CrAl (space group Pm-3m); HSE06 (remark: not the ground state; without LO-TO splitting); ω_max(Γ): 316 cm-1
Hf2SnSSe5 (space group P3m1); PET-OMAD-S+D3(BJ) (machine-learned potential) (remark: without LO-TO splitting); ω_max(Γ): 294 cm-1
RbInS2 (space group R-3m); PBEsol; computed minimum direct band gap: 2.018 eV
HfScTi2P2 (space group P4mm); PBEsol+DMFT; largest long-lived d-shell local moment in the paramagnetic state: 0.187 Bohr magnetons; largest instantaneous d-electron local moment: 1.646 Bohr magnetons; quasiparticle mass enhancement 1/Z: 1.171
Ga2AlN3 (space group I-4m2), -0.8% [110] uniaxial strain; LC-ωPBE; computed VBM–CBM gap: 9.3 eV [experiment: Ga2AlN3 (alloy, P63mc): band gap 4.09 eV (film, photoluminescence peak)]
Sr2IrRuFe2Ge4 (space group C222); r²SCAN; near-Fermi-level density of states (DOS, window half-width ≈ 0.2 eV): 0.524 states/eV per atom; spin polarization near the Fermi level: -1.24 %; maximum local spin moment: 2.740 Bohr magnetons
InCu2Sn4 (space group R-3m), -2% isotropic strain within the (11-20) plane; PBEsol (remark: without LO-TO splitting); ω_max(Γ): 169 cm-1
HgZnSe2 (space group I-42d); GAM; volume: 29 Å^3/atom
EuGe2-type barium disilicide, -0.75% isotropic strain within the (11-20) plane; PBEsol; bulk resistivity at room temperature: 26 micro-ohm cm
V2AlC MAX phase (space group P63/mmc), +1.5% uniaxial strain along [1-100]; HSE06 (remark: without LO-TO splitting); ω_max(Γ): 716 cm-1
InB4P3As2 (space group R3m), under 1.5 GPa pressure; TASK; near-Fermi-level density of states (DOS, window half-width ≈ 0.2 eV): 0.136 states/eV per atom
CaZr2Co2 (space group I4/mmm); r²SCAN; volumetric mass density: 5.715 g/cm3; average nearest-neighbor distance: 2.615 angstrom; unit cell dimension a: 4.402 angstrom; unit cell dimension c: 10.21 angstrom; mean Co-site bond distance (CN = 5): 2.548 angstrom
Cd2SePo (space group I-42d); PET-MAD-S 1.6 (machine-learned potential); incompressibility: 41 GPa
TiAgB (space group Cmcm), -2.4% isotropic strain within the (100) plane; TM (remark: doubtful); E(ε) − E(0): 12.94 meV/atom
BeZnTeS (space group Pm); LDA (remark: doubtful: it includes the strain energy of another functional's geometry); formation enthalpy: -0.6 eV/atom
WMo2Ta (space group P4/mmm); r²SCAN; formation enthalpy: -0.1 eV/atom
MgZrPdZn (space group F-43m); OFR2; volume: 17 Å^3/atom
Ta2VNi (space group P4/mmm); MACE-MPA-0 (machine-learned potential); G_Hill: 50.33 GPa; isotropic Young's modulus in the Voigt–Reuss–Hill (VRH) scheme: 138.4 GPa; C11: 254.3 GPa; C12: 154.8 GPa; C13: 148.7 GPa; C33: 242.4 GPa
AgAlS2 (space group P3m1), -2.4% biaxial strain in the (11-20) plane, other dimensions held; HSE06; average nearest-neighbor distance: 2.362 angstrom; min. Al–1NN distance: 2.334 angstrom; maximum first-shell bond length around aluminum: 2.445 angstrom
AsP (space group P-3m1), under 2 GPa pressure; LDA (VWN); near-Fermi-level density of states (DOS, window half-width ≈ 0.2 eV): 0.174 states/eV per atom; average band velocity magnitude at E_F: 7.889 10⁵ m/s
AgMnInS3 (space group P1), ε_biax = +2% in the (001) plane, all other strains zero; PBEsol; net spin moment: 0.0 μ_B/atom
LaZn3Ge (space group I4mm); PBEsol; near-Fermi-level density of states (DOS, window half-width ≈ 0.2 eV): 0.264 states/eV per atom; G_Hill: 53.25 GPa; isotropic Young's modulus in the Voigt–Reuss–Hill (VRH) scheme: 132.0 GPa; orientationally averaged unscreened plasma frequency: 3.718 eV; unscreened plasma energy in the basal plane: 4.170 eV; Drude plasma frequency for light polarized along c: 2.588 eV
Pt5GaP (space group P4/mmm); SCAN; formation enthalpy: -0.5 eV/atom
CsScS2 (space group P63/mmc), at 1.5 GPa; r²SCAN; volume: 25 Å^3/atom
IrPt3Rh4 (space group R-3m), at 1.5 GPa; r²SCAN; volume: 14 Å^3/atom
BaTaNO2 (space group P4mm); SCAN; volume: 14 Å^3/atom
Ga3AlN4 (space group Pmm2); PET-OMat-S (machine-learned potential); volume: 11 Å^3/atom
NbNi (space group P4/mmm), lattice fixed to that of NbPt; r²SCAN; near-Fermi-level density of states (DOS, window half-width ≈ 0.2 eV): 0.893 states/eV per atom; average band velocity magnitude at E_F: 4.496 10⁵ m/s; spin polarization near the Fermi level: -5.79 %; maximum local spin moment: 0.311 Bohr magnetons
Mg2ZnSTe2 (space group Imm2); HSE06; electron effective mass m*: 0.21 m₀
TiFePt2 (space group Fmmm); PBEsol; net spin moment: 0.6 μ_B/atom
In5Al3N4Sb4 (space group R3m); PBEsol; formation enthalpy: 0.0 eV/atom
InGa3O6 (space group Cm); G0W0+BSE; real part of the complex refractive index at 589 nm with excitonic effects: 1.942